When Al2SeS [P-6m2, No. 187] (under biaxial strain of +0.8% in the (0001) plane) is calculated with PBE+D3(BJ), the energy relative to the unstrained cell is 0.942 meV/atom and the mean in-plane stress, positive in tension is 0.968 GPa.
When InGa3O6 [Cm, No. 8] (uniaxial strain ∥ [100]: -3%) is calculated with vdW-DF2, the energy relative to the unstrained cell is 3.998 meV/atom and the uniaxial stress, positive in tension is -3.309 GPa.
When TiNbO4 [Cmmm, No. 65] is calculated with DFT-PBE, the energy of formation is -2.8 eV/atom.
We ran DFT (LDA) on HfZrNi2Si4 [Pm, No. 6] (under biaxial strain of -0.75% in the (001) plane) and found that its density of states within about 0.2 eV of the Fermi level is 0.268 states/eV per atom.
When ScAu2 [I4/mmm] is calculated with revPBE (remark: without LO-TO splitting), the top optical phonon is 183 cm-1.
We ran DFT-PBEsol on theta-Al2O3 [C2/m] (-3% biaxial strain in the (001) plane) and found that its volume is 9 Å³/atom. Experiment gives unstrained Al2O3 (C2/m) a volume of 9.37 Å³/atom (diffraction).
We ran DFT-PBEsol on GaAl4Sb5 [Imm2] (-1% uniaxial strain along [010]) and found that its volume is 29 Å³/atom.
When TiWRu2 [Pmma, No. 51] is calculated with DFT-PBE, the volume is 15 Å³/atom.
We ran DFT-PBE on SnSiGe2 [C2/m, No. 12] (under biaxial strain of -2% in the (001) plane) and found that its volume is 25 Å³/atom.
We ran SCAN on PbSiGe2 [P-4m2, No. 115] and found that its density of states within about 0.2 eV of the Fermi level is 0.090 states/eV per atom.
When HFeO2 [Cmcm] is calculated with DFT-PBEsol, the density of states within about 0.2 eV of the Fermi level is 0.617 states/eV per atom, the spin polarisation near the Fermi level is -97.97 % and the largest spin moment on one atom is 0.926 μB. Experiment gives HFeO2 (Pnma) an ordered moment of 4.45 μB (for Fe, at 15 K, by neutron diffraction, on a powder).
We ran DFT-PBEsol on NaLaHfTiO6 [F-43m, No. 216] (remark: doubtful) and found that its mean electron mass is 0.60 m_e.